Computed values

2H-AgGaO₂ | PBE+D4 | mean atomic volume 12.2 Å^3/atom [measured: AgGaO2 (Pna21): volume 13.59 Å³/atom (293 K, diffraction)]